We ran PET-OMat-S (machine-learned potential) on WMo7N8 (space group P-6m2) (+0.5% uniaxial strain along [0001]) and found that its average volume per atom is 10.2 Å3/atom. When AlBN2 (space group Cmm2) is calculated with vdW-DF, the formation energy is -1.07 eV/atom. We ran GW (G₀W₀@LDA) on zinc-blende AlAs (space group F-43m) (+1.5% biaxial strain in the (001) plane) and found that its calculated E_g is 1.73 eV. When unstrained AlAs (zincblende, F-43m) is measured, the band gap is 2.13 eV (300 K). We ran HSEsol on LiScF4 (lithium scandium tetrafluoride) (space group R-3m) ([0001]–[1-100] shear strain: +4.5%) and found that its calculated E_g is 8.21 eV. We ran PBEsol on ZnC2Se2 (space group Pc) (at 6 GPa) and found that its average volume per atom is 13.9 Å3/atom. We ran MACE-MPA-0 (machine-learned potential) on Nb3HfO8 (space group Immm) and found that its average volume per atom is 12.4 Å3/atom. When cubic SrTiO3 (space group Pm-3m) (+1.5% uniaxial strain along [111]) is calculated with rigid-ion Morse (force field) (remark: without LO-TO splitting), the top zone-centre optical mode is 694 cm⁻¹. Experimentally, unstrained SrTiO3 (cubic perovskite, Pm-3m) has a highest zone-centre phonon of 544 cm⁻¹ (single crystal, 300 K, infrared ellipsometry). When Ti4Si3Ge (space group P2/m) is calculated with PBEsol, the formation energy is -0.59 eV/atom.